Within HSE06, MnP-type MoAs (+6.75% shear deformation between [001] and [010]) is found to have a calculated E_gap of 0.00 eV. lithium barium bismuth oxide (LiBa4Bi3O12) (space group No. 229) (under uniaxial strain of +1% in the [111] direction) was studied in B3PW91, where its calculated smallest valence-to-conduction band gap at the same k-point equals 2.370 eV. Within r2SCAN, VHf2NbO8 (space group Cmm2) is found to have a calculated E_gap of 0.59 eV. calcium arsenide (CaAs) (space group No. 189) (under uniaxial strain of +1% in the [0001] direction, other dimensions fixed) was studied in vdW-DF-C09, where its calculated E_gap equals 0.00 eV. wolframite InTaO4 (space group No. 13) ((010) biaxial strain, ε = -2%) was studied in mBJ, where its electron effective mass m* equals 1.23 m_0. magnesium rhodium oxide (Mg3RhO6) (space group No. 148) was studied in PET-OMat-S (machine-learned potential), where its elastic stiffness constant C44 equals 55.19 GPa, its Poisson's ratio (Hill) equals 0.315, its longitudinal sound velocity v_l (polycrystalline) equals 6.993 km/s, its S-wave velocity of the polycrystalline material equals 3.637 km/s and its θ_D from the mean sound velocity equals 543.7 K. Within r2SCAN+SOC, Zr7Mo (space group P4/mmm) is found to have a density of electronic states g(E) within roughly 0.2 eV on either side of the Fermi level of 1.483 states/eV per atom. In the lab, unstrained C4H10N2O4 (P212121) shows an optical gap of 5.1 eV (single crystal, UV-vis absorbance and diffuse reflectance edge). Within HSE06+D3, C4H10N2O4 (space group No. 19) ((001) biaxial strain, ε = -1.5%) is found to have a calculated smallest valence-to-conduction band gap at the same k-point of 6.726 eV and a hole effective mass (harmonic mean over directions) of 4.715 m_0. Within PET-MAD-S 1.6 (machine-learned potential), the Au-Cu-In-Bi compound AuCuIn2Bi4 (space group No. 156) is found to have an average volume per atom of 27.4 Å³/atom. Cr2AsTe6 (space group No. 162) was studied in SCAN+rVV10, where its net magnetization equals 0.48 μB per atom. Within PBEsol, the Nb-W compound Nb10W (space group No. 12) is found to have a bulk modulus B_0 of 193 GPa. In2AlAs2Sb (space group P-3m1) (-1.5% biaxial strain in the (0001) plane, other dimensions held) was studied in HSE06, where its calculated E_gap equals 0.00 eV. Within PBEsol, the Ba-La-Co-Cu compound Ba3La6CoCu2 (space group No. 163) is found to have a calculated E_gap of 0.00 eV. Within SOGGA, the Hf-Co-Zn compound Hf2Co2Zn (space group No. 71) is found to have a 589 nm reflectivity of 58.41 %, a real refractive index (589 nm) of 3.409, an extinction coefficient κ (λ = 589 nm) of 3.654, a real refractive index (193 nm) of 1.434 and an extinction coefficient κ (λ = 193 nm) of 2.271. Within r2SCAN, sigma-Ta2Al ((110) biaxial strain, ε = +1.2%) is found to have an average volume per atom of 17.3 Å³/atom. indium gallium aluminum antimonide (InGaAlSb3) (space group No. 8) was studied in TPSSh (remark: doubtful: the k-mesh, or the interpolation on it, may be too coarse), where its calculated E_gap equals 0.93 eV. chromium rhodium telluride (CrRh2Te4) (space group No. 12) ((100) biaxial strain, ε = -2%) was studied in PBEsol, where its net magnetization equals 0.39 μB per atom. strontium lead molybdenum oxide (SrPbMo2O8) (space group No. 82) (at the lattice parameters of CaPbMo2O8) was studied in r2SCAN, where its hole effective mass (harmonic mean over directions) equals 1.684 m_0. In experiments on ZrO2 (P21/c), the volume is 11.73 Å³/atom (298 K, diffraction). Within N12, anatase-type ZrO2 is found to have an average volume per atom of 14.0 Å³/atom. Within SevenNet-0 (machine-learned potential), ScHOSe (space group No. 11) (at the lattice parameters of LuHOSe) is found to have a bulk modulus B_0 of 53 GPa. HfSn3SSe7 (space group No. 156) was studied in LDA, where its E_f equals -0.61 eV per atom. Within PBEsol, LaYSbBi (space group R3m) (-2% uniaxial strain along [11-20]) is found to have a density of electronic states g(E) within roughly 0.2 eV on either side of the Fermi level of 0.167 states/eV per atom, a mean Fermi velocity ⟨v_F⟩ of 6.119 10⁵ m/s, an E_strained − E_unstrained of 2.365 meV per atom and a σ (uniaxial, tension positive) of -1.205 GPa. WTiSn2Se8 (space group C2/m) (+1% biaxial strain in the (001) plane, other dimensions held) was studied in vdW-DF-C09, where its calculated E_gap equals 0.00 eV. Within HSE06+BSE, BaLaZnNbO6 (space group P1) (-2% uniaxial strain along [001]) (remark: doubtful) is found to have a binding energy of the lowest Q = 0 exciton of 0.522 eV, an energy of the first bright exciton of 4.359 eV and an index of refraction n at a wavelength of 589 nm accounting for electron-hole attraction of 2.272. Within Stillinger-Weber (force field), Hg3SeTe2 (space group No. 119) (at 6 gigapascals) (remark: without LO-TO splitting) is found to have a highest phonon wavenumber at q = 0 (without LO–TO splitting) of 226 cm⁻¹. Within HSE06, the Mn-Fe-Ir compound Mn4FeIr3 (space group No. 139) is found to have a density of electronic states g(E) within roughly 0.2 eV on either side of the Fermi level of 0.573 states/eV per atom, a spin polarization P close to the Fermi level of 0.30 % and a maximum atom-resolved spin moment of 4.188 μB. RaTiF6 (space group R-3m) was studied in LAK (remark: doubtful: it includes the strain energy of another functional's geometry), where its E_f equals -4.04 eV per atom. Within v2-sregTM, strontium zirconium tantalum oxide (Sr2ZrTaO6) (space group No. 225) is found to have a density of electronic states g(E) within roughly 0.2 eV on either side of the Fermi level of 0.199 states/eV per atom. Within MACE-MPA-0 (machine-learned potential), Mn2Fe3Zn3 (space group Pmmm) is found to have an average volume per atom of 12.8 Å³/atom. the Cr-Sn compound CrSn2 (space group No. 180) was studied in optB88-vdW, where its net magnetization equals 0.80 μB per atom. B6As5Sb (space group No. 8) was studied in r2SCAN (remark: doubtful: it includes the strain energy of another functional's geometry), where its E_f equals 0.00 eV per atom. Within PBEsol, MgHfRh4Zn2 (space group I4mm) is found to have a calculated E_gap of 0.00 eV.